Simulation summary

Crystal, Space group, Functional, Result, expt.
silver aluminum selenide (AgAlSe2), Cm, HSE06, computed band gap 0.00 eV, AgAlSe2 (I-42d): band gap = 2.55 eV
Se2S, P1, HSE06+D3, electron band mass 0.50 m₀, -